1. W2Mo2S3Se5 (space group Pm), -2.4% biaxial strain in the (001) plane: GFN1-xTB (tight binding) (remark: doubtful) directional harmonic mean hole mass ⟨1/mh*⟩⁻¹ 1.151 m0
2. PbSnTi2O6 (space group P4/mmm): PBEsol C13 126.7 GPa, C33 319.1 GPa, C44 95.12 GPa, Poisson's ratio (Voigt–Reuss–Hill average) 0.285, speed of sound (longitudinal, polycrystalline) 6.652 km s⁻¹, transverse acoustic velocity vT in polycrystalline form 3.646 km s⁻¹
3. Lu2InGaSe6 (space group P-6m2), at 6 GPa: PET-OMAD-S+D3(BJ) (machine-learned potential) volume per atom 24 Å3/atom
4. paraelectric LiNbO3, -1% biaxial strain in the (11-20) plane: PBEsol computed minimum direct band gap 2.640 eV; vs expt.: unstrained LiNbO3 (R3c): smallest direct gap 4.12 eV (optical absorption)
5. Sc6InAlN8 (space group Pmmm): PBE directional harmonic mean hole mass ⟨1/mh*⟩⁻¹ 0.369 m0
6. Mg2Ge2N3Cl3 (space group R3), +1.2% biaxial strain in the (10-10) plane: HSE06 computed E_gap 3.0 eV
7. AuSbP2O7 (space group C2): PBE0@PBE computed minimum direct band gap 4.717 eV
8. ScSbSeTe2, 2D form: MACE-MPA-0 (machine-learned potential) (remark: without LO-TO splitting) top zone-centre optical mode 232 cm^-1